Calculated properties

compound & symmetry & case & theory & bulk modulus B [GPa] & experiment \\
\hline
LiNiN & P4/mmm & - & DFT-r2SCAN & 97 & - \\
Lu$_3$In & Pm$\bar{3}$m & - & DFT-r2SCAN & 57 & - \\
CsPdPO$_4$ & I4/mcm & - & r2SCAN+rVV10 & 30 & - \\
OsB & P-6m2 & - & DFT-r2SCAN & 374 & bulk modulus 431 GPa (powder) \\
Nb$_2$CoB$_2$H & P4/mbm & - & DFT-r2SCAN & 260 & - \\
ScPtBe & P6$_3$/mmc & no spin & DFT-r2SCAN & 124 & - \\
CsTlCd$_2$Cl$_6$ & P2$_1$/m & no spin & DFT-r2SCAN & 16 & - \\
GeO$_2$ & I4$_1$/amd & no spin & r2SCAN+U & 200 & GeO2 (rutile, P42/mnm): bulk modulus 265 GPa \\
Na$_4$TiS$_4$ & P$\bar{4}$2$_1$c & - & r2SCAN+rVV10 & 30 & - \\
LiBeP & P4/nmm & - & DFT-r2SCAN & 65 & - \\
Tm$_2$Pd$_4$SnSb & R$\bar{3}$m & - & DFT-PBE & 109 & - \\
Th2Ni2In & P4/mbm & - & DFT-r2SCAN & 102 & - \\
ε-Ag$_2$V$_4$O$_{11}$ & - & - & r2SCAN+rVV10 & 92 & - \\
Lu$_3$Ni$_2$CuGa$_3$ & P$\bar{6}$2m & no spin & DFT-r2SCAN & 107 & - \\
V$_3$AsN & Cmcm & no spin & DFT-r2SCAN & 202 & - \\
NiCuSi & P6$_3$/mmc & - & DFT-r2SCAN & 194 & - \\
Tl4SnTe3 & R-3m & - & r2SCAN+rVV10 & 27 & - \\
LiMnFeF6 & P321 & - & r2SCAN+U & 70 & - \\
VOs & Pm-3m & no spin & DFT-r2SCAN & 313 & - \\
Gd$_4$Ag$_9$In$_3$ & I4/mmm & - & DFT-r2SCAN & 79 & - \\
RbBiO$_2$ & C2/c & - & r2SCAN+rVV10 & 32 & - \\
Li$_7$NS$_2$ & P$\bar{3}$m1 & - & DFT-PBE & 40 & - \\
YbAgSb & Pnma & - & DFT-r2SCAN & 61 & - \\
MnRhGe & Pnma & - & DFT-r2SCAN & 134 & - \\